First-principles data

Formula  Symmetry  Case  Functional  Remark  Result  experiment
rhodium gold germanide RhAuGe2  R-3m, No. 166  Mössbauer hyperfine parameters of 197Au  DFT-r2SCAN  -  quadrupole splitting (QS) at the Au site -3.21 mm/s; zz component of the Au electric-field-gradient tensor in its principal axis system -30.3 ×10²¹ V/m²; Au-site field-gradient asymmetry parameter 0.00  -
rhombohedral LaAlO3  R-3c  Ca on La's site next to Sr on La's site  DFT-HSE06  -  metastable transition level ε(-2/-1) measured from the VBM 0.46 eV; metastable transition level ε(-2/-1) measured down from the CBM 5.00 eV  -
alpha-GeTe  R3m  -  vdW-DF3-opt2  -  C33 43.4 GPa; C44 33.9 GPa; C66 38.4 GPa  -
barium lutetium osmium oxide Ba3Lu2OsO9  P-3m1, No. 164  -  DFT-r2SCAN  -  zz component of the Lu electric-field-gradient tensor in its principal axis system -0.16 ×10²¹ V/m²; highest nuclear quadrupole resonance frequency of lutetium 2.86 MHz; zz component of the Os electric-field-gradient tensor in its principal axis system -3.56 ×10²¹ V/m²; Os-site field-gradient asymmetry parameter 0.00  -
In2C3N6  R-3c, No. 167  at 300 kelvin  DFT-r2SCAN  -  frequency below which phonons contribute 50% of κL 51 cm⁻¹; frequency below which phonons contribute 90% of κL 160 cm⁻¹  -
spinel Ge3N4  -  Ge self-interstitial (Ge_i), chemical potentials set by the host's decomposition products  r2SCAN with HSE06 band edges  further charges may be stable  charge-state +4 formation energy (EF at the VB maximum) 0.23 eV; charge-state +3 formation energy (EF at the VB maximum) 2.39 eV; charge-state +2 formation energy (EF at the VB maximum) 3.08 eV  -
titanium vanadium oxide Ti2V2O7  P1, No. 1  -  r2SCAN+U  -  Curie temperature 18 K  -
C16H13BrFN3O2S  P-1, No. 2  -  r2SCAN+rVV10 shifted to the HSE06 gap  -  Abbe number 6.2  -
Al0.6875In0.3125N/Ga0.375Al0.625N heterojunction, (0001) orientation, at the in-plane lattice constant of GaN  -  -  HSE06 with spin–orbit coupling  this method failed a lab check: barrier for holes  valence band offset ΔEv (positive if lower in Ga0.375Al0.625N) 0.136 eV  -
rubidium copper zirconium sulfide RbCuZrS3  Cmcm, No. 63  r2SCAN-optimized structure  G₀W₀@r2SCAN  -  calculated smallest direct band-gap energy Eg,dir 1.72 eV  band gap 1.44 eV (diffuse reflectance)
spinel Sn3N4  Fd-3m  interstitial Sn, in equilibrium with the phases into which the crystal would decompose  r2SCAN with HSE06 band edges  further charges may be stable  charge-state +4 formation energy (EF at the VB maximum) -0.56 eV; charge-state +3 formation energy (EF at the VB maximum) 0.96 eV  -
Si3Ge covered by a-Sc2O3  -  -  DFT-r2SCAN  a learned potential made the glass; this method failed its lab check  volumetric mass density of the gate dielectric 3.718 g/cc; electronic dielectric constant of the gate insulator 4.258  -
Hg2Tl5I4Br5  I4/mcm, No. 140  -  r2SCAN+rVV10  -  zz component of the Hg electric-field-gradient tensor in its principal axis system 20.1 ×10²¹ V/m²; Hg-site field-gradient asymmetry parameter 0.61; unsigned quadrupole coupling constant (QCC) of Hg 188 MHz; highest nuclear quadrupole resonance frequency of mercury 99.5 MHz  -
IrPt4  R-3m  -  DFT-r2SCAN  -  zz component of the Ir electric-field-gradient tensor in its principal axis system 1.89 ×10²¹ V/m²; Ir-site field-gradient asymmetry parameter 0.00; unsigned quadrupole coupling constant (QCC) of Ir 37.2 MHz; highest nuclear quadrupole resonance frequency of iridium 18.6 MHz  -
InGaAs2 covered by a-Ti0.8Ga0.2O1.9  -  -  DFT-r2SCAN  a learned potential made the glass; this method failed its lab check  volumetric mass density of the gate dielectric 3.468 g/cc; electronic dielectric constant of the gate insulator 4.238  -
lanthanum platinum silicide La2PtSi  Amm2, No. 38  -  DFT-r2SCAN  -  zz component of the Pt electric-field-gradient tensor in its principal axis system 36.9 ×10²¹ V/m²; Pt-site field-gradient asymmetry parameter 0.15  -